{"formula": "Cd₃MgSSe₃", "sg": "R3m, No. 160", "case": "(0001)-plane biaxial strain: -1%", "xc": "PET-OMat-S (machine-learned potential)", "lowest optical phonon at the zone centre (negative if imaginary) [cm⁻¹]": 29.59}
{"formula": "CuAu-ordered AlCuSe₂", "case": "uniaxially strained by +1.6% along [110], zero transverse strain", "xc": "GW (G0W0 from HSE06)", "theoretical smallest direct gap [eV]": 2.280, "measured": "unstrained AlCuSe2 (I-42d): band gap 2.72 eV (298 K, direct)"}
{"formula": "SnSrSeO₆", "sg": "P312, No. 149", "case": "same cell size and shape as SrSnTeO₆", "xc": "vdW-DF2", "remark": "without LO-TO splitting", "highest zone-center phonon frequency [cm⁻¹]": 576}
{"formula": "NbS₂", "sg": "R3̄m, No. 166", "case": "(0001) biaxial strain, ε_∥ = -1.5%, ε_⊥ = 0", "xc": "LDA", "theoretical band gap [eV]": 0.00, "measured": "unstrained NbS2 (P63/mmc): band gap 0 eV (a metal, no gap)"}
{"formula": "Cd₃MgTe₄", "sg": "I4̄2m, No. 121", "xc": "OFR2", "volume [Å³ per atom]": 33.8}
{"formula": "Heusler ZrPd2Al", "sg": "Fm-3m", "case": "+3% biaxial strain in the (001) plane", "xc": "r2SCAN", "lowest optical phonon at the zone centre (negative if imaginary) [cm⁻¹]": 55.70}
{"formula": "Zn₂BaO₃", "sg": "Immm, No. 71", "case": "same cell size and shape as SrZn₂O₃", "xc": "HSE06", "theoretical band gap [eV]": 3.34}
{"formula": "Al₂SSeTe", "sg": "Cm, No. 8", "xc": "HSE06", "theoretical band gap [eV]": 2.14}
{"formula": "β-PbO₂", "sg": "P4₂/mnm, No. 136", "case": "(100)-plane biaxial strain: -1.2%", "xc": "GW (G0W0 from PBEsol)", "remark": "doubtful: the step to a band edge, which was taken from another method's bands, may not hold here", "theoretical band gap [eV]": 0.38, "measured": "unstrained PbO2 (β, P42/mnm): optical gap 1.7 eV"}
{"formula": "AlInSb₂", "sg": "R3m, No. 160", "case": "same cell size and shape as InGaSb₂", "xc": "r2SCAN", "mean distance to the nearest neighbour [Å]": 2.720, "mean distance from the Al site to its 4 nearest neighbours [Å]": 2.707}
{"formula": "NbTaMg₄N₆", "sg": "C2, No. 5", "xc": "r2SCAN", "static dielectric constant": 26.2}
{"formula": "Al₂NP", "sg": "Pmc2₁, No. 26", "case": "pressurized to 8 GPa", "xc": "PET-OMAD-S (machine-learned potential)", "mean lattice thermal conductivity at 300 K [W/(m K)]": 46.28, "mean lattice thermal conductivity at 300 K with a single isotope of each element [W/(m K)]": 46.29}